Calculated properties

YSc2InN4 (space group #139) was studied in PET-MAD-S 1.6+D3(BJ) (machine-learned potential), where its V/N equals 12.4 Å3/atom.

Y4IrCuZn2 (space group #166) was studied in PET-MAD-S 1.6 (machine-learned potential), where its V/N equals 21.3 Å3/atom.

Within PET-OMat-S (machine-learned potential), GaTaCGe (space group #156) (external pressure of 1.5 GPa) is found to have a V/N of 16.2 Å3/atom.

Hg2BrI (space group #107) was studied in DFT (r2SCAN), where its V/N equals 34.8 Å3/atom.

Within DFT-LDA, rock-salt ScSb (space group Fm-3m) is found to have a V/N of 23.8 Å3/atom. Experimentally, it has a volume of 25.14 Å³/atom (diffraction).

Within DFT (PBEsol), CoFe (space group #221) (ε_[111] = -1%, uniaxial) is found to have a V/N of 10.9 Å3/atom. Measurements on unstrained CoFe (Pm-3m) find a volume of 11.66 Å³/atom (diffraction).

Ag2O (space group #225) was studied in DFT (r2SCAN), where its V/N equals 15.5 Å3/atom. In experiments on Ag2O (Pn-3m), the volume is 17.50 Å³/atom (diffraction).

Within PBEsol+D3(BJ)-ATM, zinc-blende BeS (space group #216) is found to have a V/N of 13.8 Å3/atom.

Cu5NiSn2 (space group #38) ((010)-plane biaxial strain: -3%) was studied in DFT-LDA, where its V/N equals 12.9 Å3/atom.

Within SCAN, LaScO3 (space group #167) is found to have a V/N of 13.3 Å3/atom. Experiment gives LaScO3 (Pnma) a volume of 13.31 Å³/atom (diffraction).

TaMo (space group Cmmm) (+0.8% biaxial strain in the (001) plane) was studied in optB88-vdW, where its V/N equals 17.0 Å3/atom.

Within DFT (r2SCAN), Ga2AlPAs2 (space group #6) is found to have a V/N of 21.9 Å3/atom.

Sn2SeTe (space group #8) (ε_[001] = -1.5%, uniaxial) was studied in MACE-MPA-0 (machine-learned potential), where its V/N equals 30.4 Å3/atom.

Within DFT (r2SCAN), NiRu (space group #166) is found to have a V/N of 12.2 Å3/atom.

Within DFT (PBEsol), PbO (space group Fm-3m) is found to have a V/N of 17.1 Å3/atom. In experiments on PbO (P4/nmm), the volume is 19.63 Å³/atom (78 K, diffraction).

NbWO4 (space group #14) (external pressure of 6 GPa) was studied in DFT (PBE), where its V/N equals 10.5 Å3/atom.

Hg2STe (space group #123) was studied in CHGNet 0.3.0 (machine-learned potential) (remark: doubtful: it relaxed to a cell whose proportions differ from the given one's by over 8%), where its V/N equals 27.1 Å3/atom.

Ti2Zn3Sb4 (space group #215) (external pressure of 1 GPa) was studied in DFT-LDA, where its V/N equals 24.8 Å3/atom.

Within DFT (PBEsol), MnSe (space group #194) (external pressure of 16 GPa) (remark: not the ground state) is found to have a V/N of 13.4 Å3/atom. Experiment gives MnSe (P63mc) at ambient pressure a volume of 24.70 Å³/atom (diffraction).

GeTaCSn (space group P3m1) was studied in DFT (PBE), where its V/N equals 18.7 Å3/atom.

Within PET-OMat-S (machine-learned potential), zinc-blende InSb (space group #216) is found to have a V/N of 36.5 Å3/atom. As measured, it has a volume of 33.85 Å³/atom (diffraction).

In3Ga2AlSb6 (space group #21) was studied in SevenNet-0 (machine-learned potential), where its V/N equals 33.3 Å3/atom.

MgZnAl4O8 (space group F-43m) was studied in PW91, where its V/N equals 9.8 Å3/atom.

HfTiO4 (space group #13) (ε_[001] = -0.5%, uniaxial) was studied in DFT (PBE), where its V/N equals 11.3 Å3/atom.

MnCoPt6 (space group P4mm) was studied in SevenNet-l3i5 (machine-learned potential), where its V/N equals 15.0 Å3/atom.

Within DFT (PBEsol), HfZrN2 (space group P4/mmm) (+1% biaxial strain in the (100) plane) is found to have a V/N of 11.7 Å3/atom.

Within PBE+D3(BJ), CaCdSn (space group #189) is found to have a V/N of 26.1 Å3/atom.

Within MACE-MPA-0 (machine-learned potential), alpha-Ga2O3 is found to have a V/N of 10.0 Å3/atom. Experiment gives Ga2O3 (C2/m) a volume of 10.44 Å³/atom (273 K, diffraction).

WC-type MoC (external pressure of 6 GPa) was studied in PET-OMat-S (machine-learned potential), where its V/N equals 10.2 Å3/atom.

Within DFT (PBEsol), Ga4AlAs4Sb (space group #44) (ε_[001] = -3.6%, uniaxial) is found to have a V/N of 24.1 Å3/atom.

Within MACE-MPA-0 (machine-learned potential), In4Si3O12 (space group #220) is found to have a V/N of 13.0 Å3/atom.

Within PBE+D3(BJ), Ga2SeS (space group P-6m2) is found to have a V/N of 23.1 Å3/atom.